Computed values

| crystal | symmetry | system | theory | remark | result | lab value |
|---|---|---|---|---|---|---|
| ordered WS1.25Se0.75 | P3m1, #156 | -1% (0001) biaxial strain | AM05 | - | effective mass of electrons 0.58 m0 | - |
| RuAl2 | Fddd | - | DFT (r2SCAN) | - | lattice parameter a 4.706 angstrom; b 7.979 angstrom; c 8.783 angstrom; density 6.244 g/cm³; ⟨d_NN⟩ 2.570 angstrom | a = 8.011, b = 4.716, c = 8.788 Å (orthorhombic TiSi2 type, ceramic, powder XRD, on the paper's own axes), density = 6.206 g/cm³ (X-ray) |
| AuCuSn2 | P-3m1 | - | revPBE+D3(BJ) | - | volume per atom 20.3 Å³ per atom | - |
| VMoI6 | P-31m, #162 | - | vdW-DF-cx | - | volume per atom 34.0 Å³ per atom | - |
| Ta3W2Ru5 | P4/mmm, #123 | - | DFT-PBEsol | - | density of states within about 0.2 eV of the Fermi energy 1.014 states/eV per atom | - |
| W2CGe | R-3m, #166 | - | PET-OMAD-S (machine-learned potential) | doubtful: it relaxed to a cell whose proportions differ from the given one's by over 8% | lowest zone-center optical phonon frequency (negative if imaginary) 66.38 cm-1 | - |
| IrO2 | - | 2D sheet | DFT (r2SCAN) | - | lattice parameter a 3.128 angstrom; ⟨d_NN⟩ 2.020 angstrom; vertical distance between the top and bottom atoms 1.809 angstrom; smallest first-neighbour distance of oxygen 2.020 angstrom; longest O–neighbour distance in the first coordination sphere 2.020 angstrom | - |
| Ta2P3 | Pnma, #62 | - | PET-OMAD-S (machine-learned potential) | without LO-TO splitting | maximum zone-center phonon frequency (no LO-TO splitting) 413 cm-1 | - |